DFT results

We ran B3LYP on ScSI (Pmmn, No. 59) (remark: it relaxed far from the starting structure) and found that its computed Eg^dir is 3.29 eV.
When CsDyZnTe₃ (Cmcm, No. 63) (on the r2SCAN+rVV10 structure) is calculated with r2SCANh (remark: 4f levels left out), the computed Eg^dir is 2.23 eV. Measurements on it find a band gap of 2.12 eV (orthorhombic, approximate).
When Tm2ZnS4 (Pnma) is calculated with HSE06 (remark: 4f levels left out), the computed Eg^dir is 3.38 eV. When it is measured, the band gap is 3.6 eV (olivine type).
When CsOH (Cmc2₁, No. 36) is calculated with HSE06, the computed Eg^dir is 5.28 eV.
We ran HSE06+D3 on GdCd₄O(BO₃)₃ (Cm, No. 8) and found that its computed Eg^dir is 3.88 eV.
We ran r2SCAN+D4 on chalcopyrite MgSiP2 (I-42d) and found that its computed Eg^dir is 1.59 eV. As measured, it has a band gap of 2.34 eV (chalcopyrite, UV-vis-NIR transmittance).
We ran HSEsol on PbFeO(BO₃) (Pnma, No. 62) and found that its computed Eg^dir is 3.47 eV.
When RuO2 (P42/mnm) is calculated with PBE0, the computed Eg^dir is 1.50 eV.
We ran evGW0 on cubic diamond (C) (on the r2SCAN structure) and found that its computed Eg^dir is 7.76 eV. Experimentally, C (Fd-3m) has a smallest direct gap of 7.3 eV (diamond, Γ25'v to Γ15c).
When RbPb₂Cl₅ (P2₁/c, No. 14) (on the r2SCAN+rVV10 structure) is calculated with G0W0 from HSE06, the computed Eg^dir is 5.96 eV. Experiment gives RbPb2Cl5 (P21/c) a band gap of 4.83 eV (monoclinic).
We ran B3LYP on corundum-type Mg₄Ta₂O₉ (P3̄c1, No. 165) (on the r2SCAN structure) and found that its computed Eg^dir is 6.28 eV.
We ran HSEsol on LiGaSe2 (Pna21) and found that its computed Eg^dir is 3.22 eV. Measurements on LiGaSe2 (Pna21) find a band gap of 3.66 eV (at 80 K, from the optical absorption edge, on a single crystal).
We ran DD-RSH-CAM with spin-orbit coupling on Bi₃(TeO₆)(BO₃) (P6₃, No. 173) (on the r2SCAN structure) and found that its computed Eg^dir is 4.52 eV.
When CsTmZnTe3 (Cmcm) (on the r2SCAN+rVV10 structure) is calculated with G0W0 from r2SCAN (remark: 4f levels left out), the computed Eg^dir is 2.74 eV.
We ran HSE06+D3 on Ba₄Ru₃O₁₀ (Cmce, No. 64) and found that its computed Eg^dir is 1.66 eV.
We ran HSE06 on Pb4Ga4GeS12 (P-421c) and found that its computed Eg^dir is 3.35 eV. In the lab, it shows a band gap of 2.35 eV (tetragonal, approximate).
When Ba₂In₂Se₅ (Pbca, No. 61) (on the r2SCAN+rVV10 structure) is calculated with HISS, the computed Eg^dir is 2.73 eV.
We ran r2SCAN+rVV10, corrected for spin-orbit coupling on K₂ReH₉ (P6̄2m, No. 189) and found that its computed Eg^dir is 5.56 eV.
When kamiokite (Fe₂Mo₃O₈) (on the r2SCAN+U structure) is calculated with HSE06, the computed Eg^dir is 1.98 eV. Experiment gives it a band gap of 1.0 eV (polar hexagonal A2Mo3O8 (kamiokite type), single crystal, optical transmittance).
We ran r2SCAN+D4 on erbium aluminum garnet (Er₃Al₅O₁₂) (remark: 4f levels left out) and found that its computed Eg^dir is 5.33 eV.
We ran HSEsol on H₃PO₄ (P2₁/c, No. 14) and found that its computed Eg^dir is 7.94 eV.
When scheelite-type PbWO₄ (on the r2SCAN structure) is calculated with QSGW with the vertex, the computed Eg^dir is 5.67 eV. In the lab, PbWO4 (I41/a) shows a band gap of 4.7 eV (thermoluminescence and photocurrent).
We ran B3LYP on cotunnite (PbCl2) (Pnma) (on the r2SCAN+rVV10 structure) and found that its computed Eg^dir is 5.36 eV. In experiments on PbCl2 (Pnma), the band gap is 4.88 eV (orthorhombic, 298 K).
We ran DD-RSH-CAM on BiCuOSe (P4/nmm, No. 129) (on the r2SCAN structure) and found that its computed Eg^dir is 1.37 eV.